Computed values

GFN1-xTB (tight binding) predicts that VN (P63/mmc) has an average volume per atom of 7.8 A^3/atom. When VN (Fm-3m) is measured, the volume is 8.82 Å³/atom (293 K, diffraction). PET-MAD-S 1.6+D3(BJ) (machine-learned potential) predicts that In5AlAs6 (P3m1) has an average volume per atom of 27.0 A^3/atom. DFT (PBEsol) predicts that gallium selenide (GaSe) (I4/mcm, #140) (-2.4% uniaxial strain along [110]) has an average volume per atom of 21.9 A^3/atom. Experiment gives unstrained GaSe (P63/mmc) a volume of 24.13 Å³/atom (diffraction). DFT-LDA predicts that Nb2IrCo5 (Amm2) has an average volume per atom of 12.0 A^3/atom. PBE+D3(BJ) predicts that ReWS$_4$ (P$\bar{6}$m2, #187) has an average volume per atom of 17.1 A^3/atom. DFT (PBE) gives IrCo2 (P3m1) (-2% biaxial strain in the (0001) plane) an average volume per atom of 12.1 A^3/atom. GFN1-xTB (tight binding) gives In$_4$NPAs$_2$ (Pm, #6) (-1.2% uniaxial strain along [010]) an average volume per atom of 24.2 A^3/atom. DFT-LDA predicts that SnSiC$_2$ (Pmm2, #25) has an average volume per atom of 14.4 A^3/atom. GFN1-xTB (tight binding) gives Sn$_5$Ge$_2$Si$_3$ (R3m, #160) an average volume per atom of 27.9 A^3/atom. MACE-MPA-0 (machine-learned potential) predicts that Zr$_2$Ta$_3$C$_5$ (C2/m, #12) (+1.5% biaxial strain in the (001) plane) has an average volume per atom of 12.1 A^3/atom. MACE-MPA-0+D3(BJ) (machine-learned potential) predicts that α-Sr$_3$P$_2$O$_8$ (R$\bar{3}$m, #166) (-1% uniaxial strain along [11-20]) has an average volume per atom of 12.8 A^3/atom. In experiments on unstrained Sr3P2O8 (R-3m), the volume is 12.69 Å³/atom (diffraction). GFN1-xTB (tight binding) predicts that C (R-3m) (+1.6% biaxial strain in the (0001) plane) has an average volume per atom of 9.0 A^3/atom. In the lab, unstrained C (Fd-3m) shows a volume of 5.67 Å³/atom (313 K, diffraction). PET-OMAD-S (machine-learned potential) predicts that hexagonal diamond silicon (P6$_3$/mmc, #194) (+1% biaxial strain in the (10-10) plane) has an average volume per atom of 20.3 A^3/atom. Experimentally, unstrained Si (Fd-3m) has a volume of 20.02 Å³/atom (diffraction). DFT (PBE) gives TmCr$_2$B$_2$ (Cmcm, #63) an average volume per atom of 12.1 A^3/atom. rev-vdW-DF2 gives boron phosphide (BP) (R3m, #160) an average volume per atom of 15.9 A^3/atom. As measured, BP (F-43m) has a volume of 11.77 Å³/atom (diffraction). MACE-MPA-0+D3(BJ) (machine-learned potential) predicts that Sc2Se2Te (R3m) has an average volume per atom of 24.3 A^3/atom. MACE-MPA-0 (machine-learned potential) gives HfZr$_2$SiS$_8$ (P$\bar{4}$m2, #115) an average volume per atom of 20.5 A^3/atom. SevenNet-0 (machine-learned potential) predicts that CrMoO$_6$ (P4mm, #99) has an average volume per atom of 14.9 A^3/atom. PET-OMat-S (machine-learned potential) gives La$_2$Zn$_{17}$ (R$\bar{3}$m, #166) an average volume per atom of 16.9 A^3/atom. In experiments on La2Zn17 (R-3m), the volume is 16.89 Å³/atom (diffraction). DFT (PBE) predicts that alpha-tin has an average volume per atom of 36.8 A^3/atom. Measurements on it find a volume of 34.19 Å³/atom (diffraction). r2SCAN meta-GGA predicts that Au$_2$P$_3$ (C2/m, #12) (+4.5% uniaxial strain along [001]) has an average volume per atom of 19.4 A^3/atom. Experimentally, unstrained Au2P3 (C2/m) has a volume of 18.77 Å³/atom (diffraction). DFT (PBE) gives CoCu$_5$Sn$_6$ (R$\bar{3}$, #148) an average volume per atom of 18.8 A^3/atom. DFT (PBE) predicts that LuAP (LuAlO$_3$) (R$\bar{3}$c, #167) has an average volume per atom of 10.2 A^3/atom. rev-vdW-DF2 predicts that h-BN (P63/mmc) (-1.6% uniaxial strain along [11-20]) has an average volume per atom of 8.8 A^3/atom. Experimentally, unstrained BN (P63/mmc) has a volume of 9.04 Å³/atom (diffraction).